First-principles data

At the HSE06@PBE level, neutral antisite As on the P sublattice (AsP) in In₄AlGaP₄As₂ in No. 3 (24-atom cell) shows a theoretical widest DOS gap near the Fermi level E$_{F}$ of 1.397 eV and a theoretical energy gap between occupied and unoccupied states of 1.397 eV. At the DFT (LDA) level, the (001) surface of CoNiGeSi in P21/m (17.6 Å film) shows a theoretical electronic band gap of 0.00 eV. According to DFT (LDA), the (111) surface of YSn3 in Pm-3m (13.3 Å film) has a theoretical electronic band gap of 0.00 eV. At the revPBE level, WO$_{2}$ in Fddd shows a volume per atom of 11.2 Å³ per atom. In the lab, WO2 (P21/c) shows a volume of 11.09 Å³/atom (diffraction). According to DFT (LDA), a sheet of Sb2Te3 in R-3m (2 layers) has a theoretical direct band gap of 0.432 eV. At the MACE-MPA-0 (machine-learned potential) level, the neutral Pt vacancy in L11 CuPt in R-3m (Pt-rich limit, 32-atom supercell) shows a formation energy of 1.79 eV. According to SevenNet-0 (machine-learned potential), InPd$_{2}$CaSr in Cc has a shear sound speed (polycrystalline) of 1.502 km/s and a Debye temperature Θ$_{D}$ from the average sound velocity of 172.6 K. According to MACE-MPA-0 (machine-learned potential), Rb$_{3}$KSeS$_{4}$ in R3m has a bulk modulus B$_{0}$ of 13 GPa.